Computed values

| formula | space group | method | result | measured |
|---|---|---|---|---|
| PdAuO2 | P63/mmc | r²SCAN | mean Bader basin volume (Pd) 12.6 Å³; mean Bader basin volume (Au) 21.2 Å³; mean Bader basin volume (O) 10.2 Å³ | - |
| hexagonal dilithium carbonate | P6₃/mcm | r²SCAN with spin–orbit coupling | r2SCAN gap with the coupling 4.46 eV | Li2CO3 (C2/c): optical gap = 7.5 eV (roughly, between 7.1 and 7.6 eV by the onset's assumed shape, at 295 K, by reflection electron energy loss spectroscopy) |
| trigonal Pd₂LaSrSb₂ | P-3m1 | r²SCAN+rVV10 | interband ε2 (3 eV) 9.1; interband ε2 (5 eV) 6.9 | - |
| tetragonal Ga₃Ru₂Co | P4/mmm | r²SCAN | magnetic moment 0.00 μB per atom | - |
| triclinic C₂₂H₃₄N₂Ni₂O₂₀ | P-1 | HSE | calculated least direct gap 4.55 eV | - |
| monoclinic Zr₅CS₅ | C2/m | r²SCAN | states at the Fermi level 0.28 per eV per atom | - |
| ZnMo2O7 | P21 | r²SCAN | mean Bader charge (Zn) 1.43 e; mean Bader charge (Mo) 2.76 e; mean Bader charge (O) -0.99 e | - |
| tetragonal Ga₄Ni₅Nb | P4/mmm | r²SCAN | permittivity at 633 nm (ε1) -0.39; permittivity at 633 nm (ε2) 12 | - |
| monoclinic SnGe₂O₆ | C2/c | GW (G0W0 from r²SCAN) | calculated least direct gap 5.31 eV; quasiparticle weight at valence top 0.78; quasiparticle weight at conduction bottom 0.84; calculated band gap with spin-orbit coupling 5.16 eV; calculated least direct gap with spin-orbit coupling 5.31 eV | - |
| rhombohedral CoFeTi₂Sb₂ | R3m | r²SCAN | shear modulus 71.5 GPa; Young's modulus 181 GPa; Poisson ratio 0.27; density 7.28 g/cm³; hydrostatic bulk modulus 129 GPa; universal anisotropy index 0.04 | - |
| PdSeF6 | R-3 | HSE | calculated least direct gap 2.95 eV | - |
| orthorhombic FeVB | Pmma | r²SCAN | magnetic moment 0.00 μB per atom | - |
| CsCl-type AuEr | - | r²SCAN | nearest neighbours (Er–Au) 3.06 Å | - |
| tetragonal PdMg₃Sc₄ | P4/mmm | r²SCAN | elastic constant (C11) 95.0 GPa; elastic constant (C12) 46.5 GPa; elastic constant (C13) 52.6 GPa; elastic constant (C33) 60.2 GPa; elastic constant (C44) 47.2 GPa; elastic constant (C66) 44.1 GPa | - |
| Ca2Pt5Be4 | Fmmm | r²SCAN | permittivity at 633 nm (ε1) -10; permittivity at 633 nm (ε2) 15 | - |
| monoclinic TiCoY₂O₆ | P2₁/c | r²SCAN+U | distance to the next valence band of its spin 0.00 eV | - |